Cs2CuMnF6 in I4/mmm | r²SCAN+U | volume: 16.4 Å3/atom
lanthanum platinum germanide (La<sub>3</sub>Pt<sub>2</sub>Ge<sub>5</sub>) in Cmcm | r2SCAN | volume: 22.4 Å3/atom
manganese iron oxide (Mn<sub>3</sub>Fe<sub>2</sub>O<sub>8</sub>) in C2/m | r2SCAN | volume: 11.3 Å3/atom
Sc<sub>2</sub>CoIn intermetallic in P4/mmm | PBEsol | volume: 18.2 Å3/atom
KPO<sub>3</sub> in Cmc2<sub>1</sub> | PBE | volume: 17.2 Å3/atom [measured: KPO3 (Pnma): volume 17.11 Å³/atom (diffraction)]
Be<sub>2</sub>(BO<sub>3</sub>)Br in R-3c | r2SCAN | volume: 13.4 Å3/atom
scandium rhenium carbide (ScReC<sub>2</sub>) in R3m | r2SCAN | volume: 10.9 Å3/atom
Sr<sub>2</sub>Mn<sub>2</sub>ZnAs<sub>2</sub>O<sub>2</sub> in I4/mmm | r2SCAN | volume: 17.7 Å3/atom
thallium tin selenide (Tl<sub>4</sub>SnSe<sub>3</sub>) in I4/mcm | PBE | volume: 29.4 Å3/atom
bismuth scandium chloride (BiScCl<sub>6</sub>) in P-6 | r²SCAN+rVV10 | volume: 26.2 Å3/atom
GdReOs intermetallic in Cmcm | r2SCAN | volume: 18.4 Å3/atom
Co<sub>2</sub>ZrSe<sub>2</sub>I<sub>4</sub> in P-3m1 | r²SCAN+rVV10 | volume: 28.7 Å3/atom
rubidium copper manganese bromide (Rb<sub>2</sub>CuMnBr<sub>6</sub>) in Pbam | r²SCAN+rVV10 | volume: 28.3 Å3/atom
BeSiO3 in I-42d | HSE06 | volume: 10.2 Å3/atom
yttrium iridium phosphide (Y<sub>2</sub>Ir<sub>5</sub>P<sub>2</sub>) in R-3m | r2SCAN | volume: 16.6 Å3/atom
Sr8Fe3N8 in C2/m | r2SCAN | volume: 18.8 Å3/atom [measured: volume 18.96 Å³/atom (295 K, diffraction)]
thallium thulium telluride (Tl<sub>3</sub>TmTe<sub>6</sub>) in C2/m | r²SCAN+rVV10 | volume: 33.7 Å3/atom
cesium niobium chloride (CsNb<sub>4</sub>Cl<sub>11</sub>) in Pmma | r²SCAN+rVV10 | volume: 23.3 Å3/atom [measured: volume 23.32 Å³/atom (diffraction)]
Li4MnOCl4 in P-3m1 | r2SCAN | volume: 15.4 Å3/atom
potassium lanthanum titanium oxide (KLaTi<sub>2</sub>O<sub>6</sub>) in P4/mmm | r2SCAN | volume: 11.9 Å3/atom
thallium magnesium aluminum fluoride (TlMgAlF<sub>6</sub>) in F-43m | r2SCAN | volume: 13.1 Å3/atom
orthorhombic YbF<sub>3</sub> | r2SCAN | volume: 11.8 Å3/atom [measured: volume 11.68 Å³/atom (diffraction)]
Mn<sub>2</sub>OS in P-4m2 | PBE | volume: 15.6 Å3/atom
europium rhodium hydride (EuRh<sub>2</sub>H<sub>4</sub>) in I4<sub>1</sub>/a | r2SCAN | volume: 10.2 Å3/atom
barium aluminum protactinium oxide (Ba<sub>2</sub>AlPaO<sub>6</sub>) in Fm-3m | r2SCAN | volume: 14.2 Å3/atom
lithium copper oxide (LiCuO) in P4/mmm | r²SCAN+rVV10 | volume: 10.1 Å3/atom [measured: LiCuO (I4/mmm): volume 11.50 Å³/atom (diffraction)]
AcPtIn2 in Cmcm | r2SCAN | volume: 25.5 Å3/atom
Li2Pd2Sn in R-3m | r2SCAN | volume: 15.6 Å3/atom
Na3VO4 in I-43m | r2SCAN | volume: 12.5 Å3/atom
brannerite-type MgV2O6 in C2/m | r2SCAN | volume: 11.2 Å3/atom [measured: volume 11.28 Å³/atom (diffraction)]
ruthenium molybdenum selenide (RuMo<sub>2</sub>Se<sub>4</sub>) in P-1 | r2SCAN | volume: 21.8 Å3/atom
nickel iron fluoride (NiFeF<sub>6</sub>) in C2/c | r²SCAN+U | volume: 16.2 Å3/atom